{"formula": "CoFePtNi", "sg": "Pmmm, orthorhombic", "xc": "SevenNet-l3i5 (machine-learned potential)", "Hill-averaged shear modulus GH [GPa]": 80.35, "polycrystalline Young's modulus (Hill) [GPa]": 212.9, "isotropic Poisson ratio (VRH)": 0.325, "vL (polycrystal) [km s⁻¹]": 4.981, "polycrystalline transverse sound velocity [km s⁻¹]": 2.537, "Debye temperature (elastic) [K]": 367.1}
{"formula": "AgCuCl₂", "sg": "R3̄m, rhombohedral", "case": "under an applied pressure of 8 GPa", "xc": "DFT (PBEsol)", "change in cell volume [%]": -9.630}
{"formula": "MnFePt₆", "sg": "P4/mmm, tetragonal", "xc": "SevenNet-0 (machine-learned potential)", "bulk modulus B0 [GPa]": 217}
{"formula": "ScWMn₁₁", "sg": "Cm, monoclinic", "xc": "DFT (PBE)", "magnetic moment per atom [Bohr magnetons per atom]": 0.00}
{"formula": "ilmenite-type MgMnO₃", "xc": "DFT (PBE)", "remark": "not the ground state", "ρ_calc [g cm⁻³]": 4.261, "average nearest-neighbour interatomic distance [Å]": 1.929, "unit cell dimension a [Å]": 4.982, "unit-cell parameter c [Å]": 13.84, "mean distance d_avg of the 6 nearest atoms from the Mn site [Å]": 1.917, "experiment": "a = 4.945, c = 13.73 Å (ilmenite, 298 K)"}
{"formula": "LaHfNO₂", "sg": "Pmma, orthorhombic", "xc": "SevenNet-0 (machine-learned potential)", "mean atomic volume [Å³ per atom]": 14.2}
{"formula": "half-Heusler MgCuSb", "xc": "PET-OMat-S (machine-learned potential)", "Hill-averaged shear modulus GH [GPa]": 36.02, "polycrystalline Young's modulus (Hill) [GPa]": 91.57, "C11 [GPa]": 103.6, "C12 [GPa]": 48.24, "C44 [GPa]": 42.95, "isotropic Poisson ratio (VRH)": 0.271}
{"formula": "silica", "sg": "P6₂22, hexagonal", "case": "ε_[11̄00] = -1.5%, uniaxial", "xc": "non-SCC DFTB (tight binding)", "mean atomic volume [Å³ per atom]": 12.9, "experiment": "unstrained SiO2 (P6222): volume = 13.23 Å³/atom (diffraction)"}
{"formula": "HfSnO4", "sg": "R-3m", "xc": "DFT (PBE)", "ρ_calc [g cm⁻³]": 8.973, "average nearest-neighbour interatomic distance [Å]": 2.193, "unit cell dimension a [Å]": 3.553, "unit-cell parameter c [Å]": 18.34, "mean distance d_avg of the 8 nearest atoms from the Sn site [Å]": 2.223}
{"formula": "ordered Cd₀.₅Hg₀.₅Se", "sg": "P4̄m2, tetragonal", "xc": "PBE+D3", "remark": "without LO-TO splitting", "maximum zone-center phonon frequency (no LO-TO splitting) [1/cm]": 195}
{"formula": "Cu₂GaAlO₄", "sg": "P3̄m1, trigonal", "xc": "HSE06+D3(BJ)-ATM", "calculated Eg^dir [eV]": 3.898}
{"formula": "Sn2MgO3", "sg": "Cmm2", "xc": "SevenNet-0 (machine-learned potential)", "mean atomic volume [Å³ per atom]": 19.4}
{"formula": "PdNi", "sg": "P6̄m2, hexagonal", "case": "(101̄1)-layered antiferromagnetic order", "xc": "DFT (PBE)", "magnetic moment per atom [Bohr magnetons per atom]": 0.00}
{"formula": "C14 SrMg₂", "sg": "P6₃/mmc, hexagonal", "xc": "DFT (PBEsol)", "ΔEf [eV/atom]": -0.11, "experiment": "formation enthalpy = -21.4 kJ/mol, or -0.0738 eV per atom"}
{"formula": "Ga₂AlP₃", "sg": "P3m1, trigonal", "case": "(0001) in-plane biaxial strain of +1%", "xc": "DFT (PBE)", "calculated bandgap energy [eV]": 1.50}
{"formula": "AuInSn", "sg": "Cm, monoclinic", "case": "(001) in-plane biaxial strain of +1%", "xc": "DFT (PBEsol)", "mean atomic volume [Å³ per atom]": 24.8}